DFT results

| Compound | Symmetry | System | Functional | Remark | top zone-centre optical mode [cm^-1] | lab value |
|---|---|---|---|---|---|---|
| SnGe2SiO8 | Cmmm | - | DFT-r2SCAN | without LO-TO splitting | 867 | - |
| Sn5S2Se2Te | R3m | -2.4% biaxial strain in the (10-10) plane | PET-OMat-S (machine-learned potential) | without LO-TO splitting | 220 | - |
| cesium peroxide | Cmce | +2.25% uniaxial strain along [010] | GAM | without LO-TO splitting | 752 | unstrained CsO (Immm): highest zone-centre phonon 742 cm⁻¹ (by Raman scattering) |
| Mg2LuAs2 | P-3m1 | - | PET-OMAD-S (machine-learned potential) | without LO-TO splitting | 268 | - |